DFT results

HfTaC2 (R-3m)
functional: DFT-PBEsol
phonon-limited resistivity at 300 K: 14.4 μΩ cm

YRhGa2 (Cmcm)
functional: DFT-PBEsol
resistivity at 300 K of a square wire 8 nm wide: 57.1 μΩ cm

ThAuAl (P-62m)
functional: DFT (r2SCAN)
volume: 22.7 Å³ per atom

KICl2 (R-3m)
functional: DFT-PBE
formation energy: -1.11 eV per atom

Cs2AgInCl6 double perovskite (Fm-3m)
functional: r2SCAN+rVV10
electron effective mass: 0.30 electron masses

Rb2HgO2 (I4/mmm)
functional: DFT (r2SCAN)
volume: 24.4 Å³ per atom
experimental value: volume = 24.20 Å³/atom (diffraction)

LaB6 (Pm-3m)
functional: DFT (r2SCAN)
plasma energy in r2SCAN: 5.54 eV
resistivity at 300 K of a square wire 8 nm wide in r2SCAN: 29.8 μΩ cm
phonon-limited resistivity at 77 K by Ziman's formula in r2SCAN: 0.99 μΩ cm
rise of the phonon-limited resistivity with temperature at 300 K in r2SCAN: 0.45 % per K
Drude lifetime of the electrons at 300 K in r2SCAN: 22.5 fs
ratio of the highest to the lowest resistivity by direction in r2SCAN: 1
experimental value: plasma energy = 4.2 eV (single crystal, conduction electrons, free-electron part of permittivity zero, Kramers-Kronig of reflectivity)

BaCu4S3 (Cmcm)
functional: DFT (r2SCAN)
density: 5.59 g/cm³
energy above competing phases: 14 meV/atom
cohesive energy: 4.09 eV/atom